Calculated properties

crystal; space group; case; functional; remark; result; measured
Ag10SbPS8; Cm; -; SevenNet-0 (machine-learned potential); -; "S-wave velocity of the polycrystalline material 1.056 km s⁻¹; θD^el 125.3 K"; -
Zn2CdO3; P31m; -; MACE-MPA-0 (machine-learned potential); -; formation enthalpy -1.4 eV atom⁻¹; -
Hf2SSeTe2; P3m1; La(Hf) center (site 2 of 4), sublattice concentration 1/12; PBE+D3(BJ); -; DOS within ~0.4 eV of EF 0.229 states/eV per atom; -
antifluorite Rh2P (111) surface; -; t_film = 9.5 Å; PET-OMAD-S (machine-learned potential); -; surface energy per unit area 1.9 J/m^2; -
SnF4; I4/mmm; atomically thin sheet, thickness 1 layer; r²SCAN+D3(BJ); -; electron affinity 6.1 eV; -
NbSnS2Se2; P3m1; -; PBE+D3(BJ); -; "cell length a 3.574 angstrom; lattice constant c 11.77 angstrom"; -
ordered PbSe0.2Te0.8 (11-20) surface; R-3m; t_film = 9.0 Å; PBE; -; E_vac − E_VBM 4.6 eV; -
Janus SnSSe; P3m1; As(Se) center, As doping level: 11.1%; r²SCAN+rVV10; -; "net magnetic moment of the simulation cell (spin only) 0.998 μ_B; maximum atom-resolved spin moment 0.202 μ_B"; -
In2S3; R-3m; atomically thin sheet, thickness 1 layer; revPBE+D3; -; E_vac − E_VBM 6.7 eV; -
HfSiO4; Cmmm; -; HSE06@PBE; -; theoretical direct gap Eg,dir 3.716 eV; -
Hf2TiN3; I4/mmm; neutral N vacancy (next to 5 Hf and 1 Ti), 30-atom cell; PBEsol; -; "mean outward NN displacement Δr around the defect 0.042 angstrom; maximum host-atom displacement 0.072 angstrom"; -
NbSi2; P3212; neutral H(i) center, 27-atom supercell; TPSS; doubtful: the average over energy may be far from the value at the Fermi level itself, and can even change the other way; DOS within ~0.4 eV of EF 0.309 states/eV per atom; -
cotunnite-type BaH2 (001) surface; -; t_film = 15.5 Å; PBEsol; -; surface energy per unit area 0.5 J/m^2; -
WMoNbZr3N6; Cm; -; MACE-MPA-0 (machine-learned potential); -; bulk modulus 275 GPa; -
GaCu2ScO4 (11-20) surface; P-3m1; t_film = 7.7 Å; r²SCAN+D3(BJ); -; surface energy per unit area 1.3 J/m^2; -
vacancy-ordered double perovskite WRb2Cl6; Fm-3m; -; PET-MAD-S 1.6 (machine-learned potential); -; mean atomic volume 27 Å3/atom; volume 27.42 Å³/atom (293 K, diffraction)
Bi2Sb4Te9; Cm; -; MACE-MPA-0+D3(BJ) (machine-learned potential); -; bulk modulus 38 GPa; -
Li2CdGeSe4; I-42m; In substituting for Cd, 1 in 5; PBE; -; "theoretical width of the largest electronic gap close to EF 1.108 eV; theoretical E_gap (HOMO-LUMO) 0.000 eV"; undoped Li2CdGeSe4 (orthorhombic): band gap 2.5 eV
wurtzite CdS (10-10) surface; -; t_film = 7.2 Å; PBE0@PBE; -; E_vac − E_VBM 6.9 eV; CdS (P63mc): ionisation energy 7.21 eV
ordered Ge1.5Si1.5N4; R3; -; r²SCAN; -; "cell length a 9.364 angstrom; lattice constant c 5.749 angstrom"; -
HfTiSi2; P21/m; (010) surface, 7.4 Å film; PBEsol; -; DOS within ~0.2 eV of EF 0.603 states/eV per atom; -
BeLiAs; P4/nmm; -; PBE; -; formation enthalpy -0.5 eV atom⁻¹; -
ZnPdZr2; -; slab model of the (110) surface, ~10 Å thick, outermost Pd replaced by Pt; PBEsol; -; DOS within ~0.2 eV of EF 1.200 states/eV per atom; -
Si-II (110) surface; -; t_film = 10.2 Å; PET-OMat-S (machine-learned potential); -; surface energy per unit area 1.1 J/m^2; Si (Fd-3m): surface energy 1.81 J/m² (single crystal, (110) face, double cantilever beam)
Sb2Te3; R-3m; atomically thin sheet, 3 ML; LDA (VWN); doubtful: the gap is so narrow that the bands may be inverted; me* 0.08 m₀; -
karrooite (Ti2MgO5); -; (001) surface plane, t_film = 15.0 Å; LDA+U; -; E_vac − E_VBM 6.2 eV; -
Cd2MgSeTe2; P3m1; (11-20) surface, 4.5 Å film; PBE; -; electron affinity 3.5 eV; -
Li8S3O; Pm-3m; P(O) center, sublattice concentration 1/4; r²SCAN; doubtful: it includes the strain energy of another functional's geometry; substitution energy E_sub 4.4 eV; -
PdPtSi2; P21/m; neutral V(Pd) center, 32-atom supercell; PBEsol; -; "mean outward NN displacement Δr around the defect -0.092 angstrom; maximum host-atom displacement 0.238 angstrom"; -
Sc2CO; P-6m2; (11-20) surface, 3.8 Å film; PBE; -; electron affinity 2.5 eV; -
α-quartz SiO2 (0001) surface; -; t_film = 5.5 Å; PBEsol; -; electron affinity 4.8 eV; SiO2 (phase not stated): electron affinity 0.9 eV
GaIn2PAs2 (010) surface; Cm; t_film = 6.2 Å; PBEsol; -; electron affinity 4.7 eV; -